Within GGA-PBEsol, EuFCl [P4/nmm] is found to have a length of lattice vector a of 4.020 Å, a length of lattice vector c of 6.909 Å, a ρ of 6.139 g/cm^3 and a mean NN distance of 2.651 Å. Experiment gives it a = 4.118, c = 6.972 Å.

Within GGA-PBEsol, ZrNb2N3 [P-6m2] is found to have a volume per atom of 11 Å³/atom.

Ga3In2P4Sb [Cm] was studied in DFT-LDA, where its conduction-band effective mass equals 0.05 m0.

Within r²SCAN, Si₂CN₄ [Aea2] (under uniaxial strain of +2.4% in the [100] direction, other dimensions fixed) is found to have an E(ε) − E(0) of 4.359 meV per atom and a σ_uniaxial (tensile > 0) of 4.529 GPa.

Within SevenNet-l3i5 (machine-learned potential), VWCN [R-3m] is found to have a volume per atom of 10 Å³/atom.

HfV₂Pd₂ [Cmcm] was studied in r²SCAN, where its density of electronic states g(E) within roughly 0.4 eV on either side of the Fermi level equals 0.882 states/eV per atom, its frequency of the highest optical mode at Γ in the computed cell equals 273.4 1/cm and its E_mix (ref. V₃Pd₂ and Hf₃Pd₂, both I4/mmm) equals 37.10 meV per atom.

Within PET-MAD-S 1.6 (machine-learned potential), TaRh2Al [P4/mmm] is found to have a GH of 90.51 GPa, a Young's modulus E in the Hill approximation of 236.5 GPa, a second-order elastic constant C11 of 342.9 GPa, a second-order elastic constant C12 of 104.8 GPa, a second-order elastic constant C13 of 153.7 GPa and a second-order elastic constant C33 of 327.2 GPa.

Within HSE, Cd₆SeS₃Te₂ [C2] (shear strain of +2.4% between the [100] and [010] directions) is found to have a calculated VBM–CBM gap of 1.4 eV.

Within r²SCAN, Zr8Co2NiPd [P422] is found to have a density of electronic states g(E) within roughly 0.4 eV on either side of the Fermi level of 1.156 states/eV per atom, a frequency of the highest optical mode at Γ in the computed cell of 206.1 1/cm and an E_mix (ref. Zr₄CoNi and Zr₄CoPd, both I422) of -4.993 meV per atom.

Fe6BSi2 [P-62m] was studied in DFT-LDA (remark: doubtful: it includes the strain energy of another functional's geometry), where its heat of formation equals -0.4 eV atom⁻¹.

Within DFT-LDA, CdZnSi2SbP3 [P1] is found to have a conduction-band effective mass of 0.30 m0.

Hg₃SbI₃ [Pm] was studied in DFT-LDA, where its calculated VBM–CBM gap equals 0.2 eV.

Within MACE-MPA-0+D3(BJ) (machine-learned potential), Zn₂HfO₄ [C2/m] (-0.5% equibiaxial strain in (010)) is found to have a volume per atom of 13 Å³/atom.

ilmenite-type ZnSnO3 [R-3] (+2.4% uniaxial strain along [0001]) was studied in rigid-ion Morse (force field), where its volume per atom equals 11 Å³/atom.

Within MS0, FrRuF6 [R-3m] is found to have a largest atomic spin magnetic moment of 2.177 μB.

Within PET-MAD-S 1.6 (machine-learned potential), Zr₃AgZn₂ [P4/mmm] (-1.6% equibiaxial strain in (001)) is found to have a lowest q = 0 optical phonon frequency ν_opt (minus sign if imaginary) of 82.42 1/cm.